Computed values

cubic Pt4AlGa3Ge4 (P-43m) by PET-MAD-S 1.6 (machine-learned potential) => cell volume per atom 18 Å^3/atom
La2Sc2Si2N (I4/mmm) by PET-MAD-S 1.6 (machine-learned potential) => cell volume per atom 22 Å^3/atom
rhombohedral PbZrO3 (R-3) by PET-OMat-S (machine-learned potential) => cell volume per atom 18 Å^3/atom [measured: PbZrO3 (Pbam): volume 14.27 Å³/atom (100 K, diffraction)]
ZrAl2Mn3 (P4/mmm) by DFT (LDA) (remark: doubtful: it relaxed to a cell whose proportions differ from the given one's by over 8%) => cell volume per atom 13 Å^3/atom
orthorhombic LaAg4In (Cmmm) by DFT-r2SCAN => cell volume per atom 22 Å^3/atom
monoclinic In3GaAsPSb2 (Cm), biaxially strained by -1.5% in the (001) plane by DFT (LDA) => cell volume per atom 28 Å^3/atom
rhombohedral Al4P2AsSb (R3m), pressure: 2 GPa by DFT-PBEsol => cell volume per atom 23 Å^3/atom
In2C3N6 (R32) by TPSSh => cell volume per atom 15 Å^3/atom